Calculated properties

HSE06@PBE gives the (110) AlInSb2 surface (No. 122) (4.5 Å thick film) a calculated lowest direct band-gap energy E_dir of 1.924 eV.

PBE+D3(BJ) gives the (10-10) surface of wurtzite GaAs (P63mc) (6.9 Å film) a VBM depth below vacuum of 4.96 eV. In experiments on GaAs (F-43m), the ionisation energy is 5.5 eV (photoemission threshold).

HSE06 gives AlGaInAs3 (No. 156) a calculated lowest direct band-gap energy E_dir of 0.754 eV.

PBEsol predicts that the (10-11) hcp Y surface (8.2 Å thick film) has an electron work function of 3.21 eV. Experiment gives Y (P63/mmc) a work function of 3.1 eV (photoelectric measurement).

PBE gives the (11-20) layered hexagonal AlN surface (9.9 Å thick film) (remark: doubtful: it includes the strain energy of another functional's geometry) a γ_surf of 2.01 J/m².

PET-OMAD-S (machine-learned potential) predicts that ZnGeCSe (No. 160) (remark: without LO-TO splitting) has a highest-frequency Γ mode without LO–TO splitting of 565 cm⁻¹.

PBE gives the (11-20) Ga5P3As2 surface (No. 160) (4.0 Å thick film) an E_vac − E_CBM of 3.67 eV.

MACE-MPA-0 (machine-learned potential) gives the (110) Al2YN3 surface (No. 36) (5.0 Å thick film) a γ_surf of 1.33 J/m².

HSE06@PBE gives the (11-20) AlGaIn2N4 surface (No. 156) (8.4 Å thick film) a VBM depth below vacuum of 6.12 eV.

HSE06@PBE gives the (11-20) surface of CdZnS2 (P3m1) (7.9 Å film) a calculated lowest direct band-gap energy E_dir of 3.161 eV.

r²SCAN predicts that an As-on-Si substitution (As_Si) in Ru2GeSi (No. 123) (x_As = 12.5%) has an a-axis length of 2.969 Å, a unit-cell edge length c of 5.967 Å, an average distance from the dopant site to its 8 nearest neighbors of 2.572 Å and a ΔV_atom/V_atom of 0.930 %.

PBE predicts that Cd3F2BrCl3 (No. 42) has an electron band mass of 0.32 m_0.